AgRhCa2N (space group P4/mmm, no. 123)
functional: SOGGA11
cell volume per atom: 20.1 A^3/atom

V3ZrC4 (space group Pm-3m, no. 221)
functional: r²SCAN
cell volume per atom: 10.0 A^3/atom

Cd2Be2S3Se (space group Amm2), at 7.5 GPa
functional: optB86b-vdW
cell volume per atom: 18.4 A^3/atom

CaSrRa2Br8 (space group C2/m, no. 12)
functional: r2SCAN+rVV10+SOC
cell volume per atom: 35.7 A^3/atom

Ir10WTa (space group C2/m, no. 12)
functional: r2SCAN-L
cell volume per atom: 14.9 A^3/atom

VNbN (space group P31m, no. 157)
functional: optB88-vdW
cell volume per atom: 12.0 A^3/atom

GeSi5 (space group P3m1, no. 156)
functional: r²SCAN
cell volume per atom: 20.5 A^3/atom

PtWTaTi (space group F-43m, no. 216)
functional: rSCAN
cell volume per atom: 16.1 A^3/atom

Sn2CdZnP3As (space group P1, no. 1)
functional: MACE-MPA-0 (machine-learned potential)
cell volume per atom: 25.4 A^3/atom

NiZr3N (space group Cmcm, no. 63)
functional: PBEsol
cell volume per atom: 15.7 A^3/atom

InMn (space group P6/mmm, no. 191), -1% [11-20] uniaxial strain
functional: PBEsol
cell volume per atom: 18.8 A^3/atom

Ir2LaBaGe6 (space group Amm2, no. 38)
functional: optPBE-vdW
cell volume per atom: 21.3 A^3/atom

CaLaSi4 (space group P6/mmm, no. 191)
functional: PET-OMat-S (machine-learned potential)
cell volume per atom: 21.1 A^3/atom

MnTi2B6 (space group R-3m, no. 166)
functional: r²SCAN
cell volume per atom: 8.4 A^3/atom

YSF (space group P63mc, no. 186)
functional: PBEsol+D3(BJ)
cell volume per atom: 18.3 A^3/atom
experimental value: YSF (P63/mmc): volume = 19.75 Å³/atom (diffraction)

Al3As2Sb (space group P3m1, no. 156)
functional: LDA
cell volume per atom: 24.3 A^3/atom